We ran r2SCAN+rVV10 on SnGeSe2 (P21/c) and found that its cell volume per atom is 25 Å³ per atom.

When V₄N (Pm3̄m, #221) ((110) in-plane biaxial strain of +0.5%) is calculated with MACE-MPA-0 (machine-learned potential), the cell volume per atom is 12 Å³ per atom.

We ran HSE06+D3 on SeO2 (Pmc21) (at 1 GPa) and found that its cell volume per atom is 14 Å³ per atom. In the lab, SeO2 (P42/mbc) at ambient pressure shows a volume of 14.75 Å³/atom (286 K, diffraction).

When CuCr₄AlSe₈ (F4̄3m, #216) (uniaxially strained by +2% along [110]) is calculated with PET-OMat-S (machine-learned potential), the cell volume per atom is 21 Å³ per atom.

We ran PBEsol on Bi₂Si₃O₉ (P6₃/m, #176) (uniaxially strained by -2.4% along [11̄00]) and found that its cell volume per atom is 14 Å³ per atom.

When InBP₂ (P3m1, #156) ((0001) in-plane biaxial strain of -0.75%) is calculated with r2SCAN, the cell volume per atom is 18 Å³ per atom.

We ran PET-OMat-S (machine-learned potential) on CoAgInBi (Pmn2₁, #31) (uniaxially strained by -2.25% along [100]) and found that its cell volume per atom is 21 Å³ per atom.

We ran PET-OMat-S (machine-learned potential) on Ru2CoPt4Ag (P4/mmm) and found that its cell volume per atom is 15 Å³ per atom.

When Ti₅Ga (Cmmm, #65) is calculated with PBEsol, the cell volume per atom is 16 Å³ per atom.

We ran HSE06 on LiBa₄Nb₃O₁₂ (Im3̄m, #229) and found that its cell volume per atom is 14 Å³ per atom. In the lab, LiBa4Nb3O12 (P63mc) shows a volume of 13.91 Å³/atom (diffraction).

We ran PET-OMat-S (machine-learned potential) on MgCo₆GaC₂ (Fm3̄m, #225) (uniaxially strained by +1.5% along [111]) and found that its cell volume per atom is 11 Å³ per atom.

We ran PBEsol on VBAsO (P4/nmm, #129) and found that its cell volume per atom is 13 Å³ per atom.

When AgCuHgSnTe₄ (I4̄, #82) (uniaxially strained by -3% along [100]) is calculated with BEEF-vdW, the cell volume per atom is 34 Å³ per atom.

We ran TM on FeCoAs (P6̄2m, #189) and found that its cell volume per atom is 12 Å³ per atom.

We ran PET-MAD-S 1.6 (machine-learned potential) on RhGe₂ (Fm3̄m, #225) and found that its cell volume per atom is 17 Å³ per atom.

When IrCuZnGa (I4̄m2, #119) is calculated with r2SCAN, the cell volume per atom is 13 Å³ per atom.